Calculations on GaAlP₂ (No. 156) with PBE yield a formation energy of -0.5 eV per atom.

Calculations on Re replacing Mo (Re_Mo) (site 1 of 3) in Mo₃VS₈ (No. 25) (site fraction 1/6) with vdW-DF-C09 yield a density of states within about 0.4 eV of the Fermi level of 0.286 states/eV per atom.

With PET-OMat-S (machine-learned potential), we obtain for Sr₄Sn₂BiSbP₄ (No. 107) a shear modulus (Hill average) of 20.37 GPa, a Young's modulus (Hill average) of 52.39 GPa, a highest zone-centre vibration of the computed cell of 337.9 cm⁻¹ and an energy of mixing from Sr2SnBiP2 and Sr2SnSbP2 in the P4mm structure of 0.923 meV/atom.

Calculations on HgMg₃Zn₂S₄Se₂ (No. 8) with r2SCAN yield a volume of 23 Å³ per atom.

Measurements on AgNO2 (Imm2) find a = 3.528, b = 6.172, c = 5.181 Å (diffraction, on the paper's own axes). With r²SCAN+D3(BJ), we obtain for AgNO₂ (No. 44) a lattice constant a of 3.191 Å, a lattice constant b of 6.324 Å and a lattice constant c of 5.123 Å.

With PBEsol, we obtain for KNa (No. 221) a bulk modulus of 5 GPa.

With PBEsol, we obtain for Mg replacing Ga (MgGa) in InGaAl₂N₄ (No. 6) (site fraction 1/4) (remark: doubtful) a net spin moment of the cell of 0.309 μB and a largest spin moment on one atom of 0.044 μB.

Calculations on CdZn5S4Te2 (Cm) with PBEsol yield a volume of 23 Å³ per atom.

Calculations on Ba replacing Sr (BaSr) in EuGe2-type SrGe₂ (site fraction 1/9) with PBE yield a lattice constant a of 4.185 Å, a lattice constant c of 5.207 Å, a mean distance from the doped site to its 6 nearest neighbours of 3.215 Å and a change in volume per atom of 1.272 %.

With PBEsol, we obtain for TiTaCN (112̄0) (No. 160) (thickness t = 7.7 Å) a work function of 3.7 eV.

Calculations on a free-standing 2D crystal of HfZrSe₄ (No. 12) (thickness of 2 layers) with WC yield a calculated band gap of 0.3 eV.

With PBE, we obtain for HfTiN₂ (No. 123) (remark: doubtful: it includes the strain energy of another functional's geometry) a formation energy of -1.8 eV per atom.

With r2SCAN, we obtain for Sn substituting for Al (site 2 of 4) in GaAl2P3 (P1) (1 in 8) (remark: doubtful: it includes the strain energy of another functional's geometry) a substitution energy of 2.3 eV.

With PBEsol, we obtain for S replacing N (SN) (next to 1 Ge and 2 Si) in GeSiN₂O (No. 4) (12.5% S doping) a lattice constant a of 5.484 Å, a lattice constant b of 5.096 Å, a lattice constant c of 5.482 Å, a mean distance from the doped site to its 3 nearest neighbours of 2.236 Å and a change in volume per atom of 5.091 %.

Calculations on Fe replacing Ru (FeRu) (next to 8 Al and 2 Co) in Ru₂CoCuAl₈ (No. 123) (site fraction 1/8) with PBE yield a lattice constant a of 5.993 Å, a lattice constant c of 5.455 Å, a mean distance from the doped site to its 10 nearest neighbours of 2.500 Å and a change in volume per atom of -0.805 %.

With PBEsol, we obtain for the (100) surface of Zr4CAs4 (I4/mmm) (9.3 Å film) a calculated smallest direct gap of 0.280 eV.

Calculations on Fe replacing Mo (FeMo) (next to 5 S and 1 Se) in WMoS₃Se (No. 8) (site fraction 1/4) with rev-vdW-DF2 yield a net spin moment of the cell of 2.003 μB and a largest spin moment on one atom of 1.737 μB.

With MACE-MPA-0+D3(BJ) (machine-learned potential), we obtain for Sb substituting for Se (next to 1 Cd and 3 Zn) in CdZnSSe (P3m1) (1 in 8) a substitution energy of 2.0 eV.

Calculations on γ-CuTi-type ZrAg (001) (thickness t = 19.6 Å) with rev-vdW-DF2 (remark: doubtful: it includes the strain energy of another functional's geometry) yield a surface energy of 2.5 J/m².

Calculations on HfTa₂C₃ (001) (No. 139) (thickness t = 20.2 Å) with r²SCAN+SOC yield a surface energy of 1.8 J/m².

Measurements on BAs (F-43m) find a band gap of 1.81 eV (cubic). Calculations on cubic BAs (F-43m) with HSE06 yield a calculated band gap of 1.9 eV.

With PBEsol+D3(BJ), we obtain for a free-standing 2D crystal of Bi₃Sb₃Se₈S an ionization potential of 5.7 eV.

Calculations on NiCu (112̄0) (No. 187) (thickness t = 8.6 Å) with optB86b-vdW (remark: doubtful: it includes the strain energy of another functional's geometry) yield a surface energy of 2.3 J/m².

With MACE-MPA-0+D3(BJ) (machine-learned potential), we obtain for neutral Al on the As site (AlAs) (next to 1 Al and 3 B) in BAl₃P₂As₂ (No. 156) (32-atom host supercell, chemical potentials taken from the elemental phases) a formation energy of 0.7 eV.

Calculations on a free-standing 2D crystal of epsilon-InSe (No. 187) (thickness of 3 layers) with optB86b-vdW yield an ionization potential of 5.6 eV.

Calculations on a sheet of BN (P-6m2) (1 layer) with LDA yield a cleavage energy of 0.2 J/m².

Calculations on Ge replacing P (GeP) (next to 2 Cd and 2 Ta) in Cd₂GaTaP₄ (No. 25) (site fraction 1/16) with PET-OMat-S (machine-learned potential) yield a substitution energy of 1.6 eV.

Experiment gives InP (F-43m) a = 5.868 Å (zincblende, 77 K) and a density of 4.78 g/cm³ (zincblende). With LDA, we obtain for zinc-blende InP (F-43m) a lattice constant a of 5.833 Å, a density of 4.878 g/cm³, a mean distance to the nearest neighbour of 2.526 Å and a mean distance from P to its 4 nearest neighbours of 2.526 Å.

With r2SCAN, we obtain for CuPt-type PtAg a lattice constant a of 2.797 Å and a lattice constant c of 14.22 Å.

With PBE, we obtain for Heusler Ni₂MnSn (110) (No. 225) (thickness t = 4.2 Å) a net magnetic moment of 1.1 μB per atom.

Calculations on a free-standing 2D crystal of WTeSe (No. 6) (1L) with PBE+D3(BJ) yield a cleavage energy of 0.6 J/m².

With MACE-MPA-0 (machine-learned potential), we obtain for orthorhombic LaScO₃ (100) (thickness t = 11.5 Å) a surface energy of 1.0 J/m².